Computed values

| Crystal | Space group | measured | Method | Remark | Result |
|---|---|---|---|---|---|
| CrV2O6 | P2_1, #4 | - | r2SCAN+U | - | calculated least direct gap 0.82 eV |
| double perovskite Nd2MgIrO6 | - | - | DFT-HSE06 | 4f levels left out | calculated least direct gap 1.53 eV |
| BaS3 (barium trisulfide) | P-42_1m, #113 | density 3.94 g/cm³ (single crystal, X-ray density, X-ray diffraction); BaS3 (P-421m): optical gap 2.6 eV (give or take 0.1, at room temperature, from a Tauc plot of transmittance, on a polycrystalline film), band gap 2.51 eV (nanostructure, diffuse reflectance) | HSEsol | - | calculated least direct gap 2.37 eV; calculated band gap with spin-orbit coupling 2.34 eV; density 4.06 g/cm³; energy above competing phases -32 meV/atom |
| orthorhombic MgSiN2 | Pna21 | density 3140 kg/m³ (ceramic, 300 K); MgSiN2 (Pna21): smallest direct gap 6.35 eV (film, optical transmittance) | DFT-HSE06 | - | calculated least direct gap 6.00 eV; density 3.16 g/cm³; energy above competing phases -215 meV/atom |
| Ba2LaPaO6 | Fm-3m, #225 | - | DFT-HSE06 | - | calculated least direct gap 5.02 eV |
| NaCoTaO4 | P3 | - | r2SCAN+U | - | calculated least direct gap 1.46 eV |
| K4Fe3GaO8 | Cc, #9 | - | r2SCAN+U | - | calculated least direct gap 3.21 eV |
| Ba5SrAuScHf2Ti2O18 | P3m1, #156 | - | DFT-HSE06 | - | calculated least direct gap 3.18 eV |